Calculated properties

formula & symmetry & system & experiment & theory & remark & result \\
\hline
MnNiAs & Pnma, No. 62 & (112) surface & - & r2SCAN & - & surface energy σ 1.01 J/m² \\
RbLiS & P4/nmm, No. 129 & - & volume = 23.67 Å³/atom (diffraction) & r2SCAN & - & atomic volume 23.6 A^3/atom \\
Ba3Si4P6 & P21/m & - & - & r2SCAN & - & formation energy per atom -0.82 eV/atom \\
GdFe2B2 & I4/mmm & - & - & r2SCAN & - & formation energy per atom -0.30 eV/atom \\
CdSiP2 chalcopyrite & - & - & density = 4 g/cm³ (chalcopyrite) & r²SCAN+rVV10 & - & theoretical density 3.99 g/cm^3; energy relative to competing phases -121 meV per atom; crystal binding energy relative to isolated atoms 3.59 eV/atom \\
Rb3AuPb4 & Pmmn, No. 59 & - & - & r2SCAN & - & atomic volume 41.5 A^3/atom \\
Nb3Cr3N & Fd-3m, No. 227 & - & - & r2SCAN & - & formation energy per atom -0.34 eV/atom \\
LiBaP3O9·3H2O & P-1 & - & - & r²SCAN0 & - & atomic volume 11.5 A^3/atom \\
Ti8O13 & R-3, No. 148 & - & - & spin-polarised G0W0 from HSE06 (with PBEsol+U's spin-orbit coupling added) & - & splitting between majority- and minority-spin CBMs (HSE06-based G0W0, SOC included) 0.00 eV; G0W0(HSE06) quasiparticle gap including SOC 2.02 eV; offset of the lowest unoccupied d level above the conduction band edge from HSE06-based G₀W₀ including spin-orbit coupling 0.00 eV \\
CsVN2 & Fd-3m, No. 227 & - & - & r2SCAN & - & shear modulus G 50 GPa; modulus of elasticity in tension 132 GPa \\
Ba4Zr3O10 & I4/mmm, No. 139 & - & - & HSE06 & - & theoretical minimum vertical gap between the valence and conduction bands 4.89 eV \\
KNa2PS4 & I-42m, No. 121 & - & - & r2SCAN & - & bulk elastic modulus 25 GPa \\
Sr2Ge & Fm-3m & - & Sr2Ge (Pnma): volume = 33.67 Å³/atom (diffraction) & r2SCAN & - & atomic volume 37.2 A^3/atom \\
Rh3CuZn4 & I4/mmm, No. 139 & - & - & r2SCAN & - & formation energy per atom -0.41 eV/atom \\
SrFe2(P2O7)2 & P-1, No. 2 & - & - & r²SCAN+U & - & shear modulus G 45 GPa; modulus of elasticity in tension 114 GPa \\
Ba4P2O & I4/mmm, No. 139 & - & - & AFQMC on cohesion (with the RPA's size correction) & - & cohesive energy from auxiliary-field quantum Monte Carlo 4.088 eV/atom; correlation fraction of the cohesive energy (E_coh^corr/E_coh) 41 % \\
Mg3Nb6O11 & P-3m1, No. 164 & - & - & r2SCAN & - & bulk elastic modulus 197 GPa \\
Na4VO4 & P-1, No. 2 & (011) surface & - & r2SCAN & may be polar & surface energy σ 0.53 J/m² \\
La5Sn2Sb2 & Cmce & - & - & r²SCAN+rVV10 & - & atomic volume 33.1 A^3/atom \\
zinc blende ZnSe & - & - & band gap = 2.67 eV (cubic, 300 K) & HSE06 & - & theoretical minimum vertical gap between the valence and conduction bands 2.48 eV \\
MgPd2Sn2 & Pmmn, No. 59 & - & - & r2SCAN & - & net spin moment 0.00 μB per atom \\
Rb2Ti4O9 & C2/m, No. 12 & - & - & r²SCAN+U & - & formation energy per atom -3.09 eV/atom \\
half-Heusler YPtSb & - & (111) surface & - & PBEsol & may be polar & surface energy σ 1.49 J/m² \\
CuVP2S6 & P1, No. 1 & - & - & r²SCAN+rVV10 & - & net spin moment 0.20 μB per atom \\